Calculations on MgLa2TiO6 (space group P21/c) (+0.8% uniaxial strain along [100]) with CHGNet 0.3.0 (machine-learned potential) yield a cell volume per atom of 12.5 Å³/atom. Experiment gives unstrained MgLa2TiO6 (P21/c) a volume of 12.10 Å³/atom (diffraction).

Calculations on SnMoTe4 (space group #156) (under 4 GPa pressure) with rev-vdW-DF2 yield a cell volume per atom of 25.6 Å³/atom.

With DFT-PBE, we obtain for Co2NiSi6 (space group I4/mmm) (-1% uniaxial strain along [110]) a cell volume per atom of 12.9 Å³/atom.

With WC, we obtain for LaSi2 (space group P4132) a cell volume per atom of 21.7 Å³/atom.

Calculations on Ti4ZnPbC2 (space group #187) (-2% strain applied along the [11-20] axis) with DFT-PBE yield a cell volume per atom of 14.7 Å³/atom.

Calculations on GeSiN2O (space group P21) with DFT-PBE yield a cell volume per atom of 13.2 Å³/atom.

Calculations on HfPN3 (space group Amm2) with DFT (r2SCAN) yield a cell volume per atom of 14.1 Å³/atom.

With DFT-PBE, we obtain for cubic perovskite LaAlO3 a cell volume per atom of 11.1 Å³/atom. Experimentally, it has a volume of 11.11 Å³/atom (diffraction).

With DFT-PBEsol, we obtain for BAlN2 (space group #156) a cell volume per atom of 8.2 Å³/atom.

With DFT-PBEsol, we obtain for ordered Sn0.5Ge0.25Si0.25S2 (space group #35) a cell volume per atom of 20.8 Å³/atom.

Calculations on IrRu3Si4 (space group Pm) with DFT-PBE yield a cell volume per atom of 13.7 Å³/atom.

With MACE-MPA-0+D3(BJ) (machine-learned potential), we obtain for K2LaYTe4 (space group #12) a cell volume per atom of 36.1 Å³/atom.

With WC, we obtain for YHg (space group #225) a cell volume per atom of 27.9 Å³/atom. As measured, YHg (Pm-3m) has a volume of 24.92 Å³/atom (diffraction).

With PET-OMat-S (machine-learned potential), we obtain for NbVO5 (space group #8) (under 16 GPa pressure) a cell volume per atom of 12.4 Å³/atom.

Calculations on LaNi2BiSi (space group #107) with DFT-PBEsol yield a cell volume per atom of 18.7 Å³/atom.

With PET-OMat-S (machine-learned potential), we obtain for Li4MnCo3O8 (space group #166) a cell volume per atom of 8.4 Å³/atom.